DFT results

HSEsol run on SnBiSbTe4, sheet finished: calculated smallest direct gap = 1.040 eV
DFT (PBE) run on VW₄N₅ (P-6m2), ε_biax = -1.5% in the (0001) plane finished: strain normal to the (0001) plane = 0.994 %
r2SCAN+rVV10 run on brannerite CdV₂O₆, ε_biax = +2% in the (010) plane finished: mean electron mass = 1.64 electron masses
MACE-MPA-0 (machine-learned potential) run on La₂TiVO₆ (Fm-3m) (remark: without LO-TO splitting) finished: top optical phonon = 692 cm⁻¹
r2SCAN meta-GGA run on Al₂GaP₂As (P3m1) finished: calculated band gap = 1.77 eV
DFT (PBE) run on Ba₂Mn₂Sb₂O (P6₃/mmc), -0.5% uniaxial strain parallel to [0001] finished: density of states within about 0.4 eV of the Fermi level = 0.345 states/eV per atom, spin polarisation near the Fermi level = -22.55 %, largest spin moment on one atom = 4.140 μB, energy relative to the unstrained cell = 0.154 meV/atom, uniaxial stress, positive in tension = -0.281 GPa
DFT (PBEsol) run on Li₈HfO₆ (R-3), ε_biax = -0.8% in the (0001) plane finished: energy relative to the unstrained cell = 0.845 meV/atom, mean in-plane stress, positive in tension = -1.771 GPa
revPBE run on LaAgO₃ (Pm-3m) (remark: doubtful) finished: density of states within about 0.2 eV of the Fermi level = 0.189 states/eV per atom
DFT-LDA run on cristobalite-type AlPO₄ (I-4) finished: volume = 15.1 Å³ per atom [measured: AlPO4 (P3121): volume 12.89 Å³/atom (diffraction)]
PBE+D3(BJ) run on PbCdSSe (P-6m2) finished: energy of formation = -0.35 eV per atom
MACE-MPA-0 (machine-learned potential) run on ordered AlAs₀.₂₅P₀.₇₅ (P-43m) finished: lowest optical phonon at the zone centre (negative if imaginary) = 125.7 cm⁻¹
PET-OMat-S (machine-learned potential) run on zincblende InSb (F-43m) finished: volume = 36.5 Å³ per atom [measured: volume 33.98 Å³/atom (diffraction)]
DFT (PBE) run on LiInSeTe (I212121), +1.5% biaxial strain in the (001) plane, other dimensions held finished: mean distance to the nearest neighbour = 2.689 Å, shortest distance from Li to its first shell of neighbours = 2.639 Å, longest distance from Li to its first shell of neighbours = 2.809 Å
DFT (PBE) run on La₂Sb (I4/mmm), ε_biax = +2% in the (001) plane finished: lattice constant a = 4.746 Å, lattice constant c = 18.00 Å, density = 6.547 g/cm³, mean distance to the nearest neighbour = 3.332 Å, shortest distance from Sb to its first shell of neighbours = 3.321 Å, longest distance from Sb to its first shell of neighbours = 3.432 Å [measured: unstrained La2Sb (I4/mmm): a = 4.629, c = 18.098 Å (diffraction), density 6.87 g/cm³ (298 K, X-ray density)]
DFT (PBE) run on ordered Sc₀.₆In₀.₄N (R-3m), pressurized to 8 GPa finished: mean electron mass = 0.62 electron masses
r2SCAN meta-GGA run on ordered In₀.₅Ga₀.₅ (Pm-3m) finished: volume = 22.5 Å³ per atom
DFT (PBEsol) run on SnGa₄Se₇ (Pc), -1% uniaxial strain parallel to [001] finished: volume = 26.0 Å³ per atom [measured: unstrained SnGa4Se7 (Pc): volume 26.25 Å³/atom (293 K, diffraction)]
rev-vdW-DF2 run on ordered WTiSe₀.₅S₀.₅Te₃ (Pm), ε_biax = -0.75% in the (001) plane finished: calculated band gap = 0.00 eV
AM05 run on B2 CoAl, pressurized to 20 GPa finished: density of states within about 0.2 eV of the Fermi level = 0.368 states/eV per atom, mean Fermi velocity = 3.501 10⁵ m/s
PET-OMAD-S (machine-learned potential) run on Ga5Te3S2 (I4/mmm) finished: energy of formation = -0.27 eV per atom
PET-MAD-S 1.6 (machine-learned potential) run on ordered LiBaP₀.₅As₀.₅ (Pmm2) finished: bulk modulus = 37 GPa
PBE+D3(BJ) run on CaCdBr₄ (P2/m) finished: mean distance from the Br site to its 3 nearest neighbours = 2.847 Å
MACE-MPA-0 (machine-learned potential) run on Al4HfZrC5 (R3m), +1.6% biaxial strain in the (0001) plane finished: energy relative to the unstrained cell = 7.865 meV/atom, mean in-plane stress, positive in tension = 6.200 GPa
MACE-MPA-0 (machine-learned potential) run on TaV₃O₈ (Amm2), -0.5% uniaxial strain parallel to [010] finished: energy relative to the unstrained cell = 0.121 meV/atom, uniaxial stress, positive in tension = -0.583 GPa
PET-OMat-S (machine-learned potential) run on Mn3Cu3Sn2 (P4mm) finished: volume = 14.6 Å³ per atom
DFT (PBEsol) run on TaVP₂ (P4/mmm) (remark: not the ground state) finished: net moment = 0.21 μB per atom
HSE06@PBE run on CdSnO₃ (Cm), ε_biax = +1% in the (100) plane finished: calculated smallest direct gap = 1.780 eV [measured: unstrained CdSnO3 (Pnma): band gap 3.0 eV (powder)]
DFT (PBEsol) run on ordered Mg₀.₄Cd₀.₂Zn₀.₄Se (Imm2) finished: lowest optical phonon at the zone centre (negative if imaginary) = 38.52 cm⁻¹, mean electronic relative permittivity = 6.245, long-wavelength refractive index (mean over directions) = 2.499
MACE-MPA-0 (machine-learned potential) run on WNBr (P-6m2) (remark: doubtful: it includes the strain energy of another functional's geometry) finished: energy of formation = 0.28 eV per atom
GFN1-xTB (tight binding) run on Ti₃SnS₈ (P-4m2), pressurized to 20 GPa (remark: doubtful: it relaxed to a cell whose proportions differ from the given one's by over 8%) finished: volume = 14.7 Å³ per atom
DFT (PBE) run on Co4GaGe3 (Pmc21), at 4.5 GPa finished: density of states within about 0.4 eV of the Fermi level = 0.801 states/eV per atom
rev-vdW-DF2 run on ordered Sn₀.₅Ge₀.₅S₀.₅Te₀.₅ (R3m), shear strain of +2.25% between the [1-100] and [0001] directions finished: energy relative to the unstrained cell = 1.391 meV/atom, shear stress = 0.750 GPa